{"formula": "monoclinic BaIn2O4", "sg": "P21/c, No. 14", "xc": "r2SCAN+D3", "volume [Å³ per atom]": 15, "lab value": "volume = 14.68 Å³/atom (diffraction)"}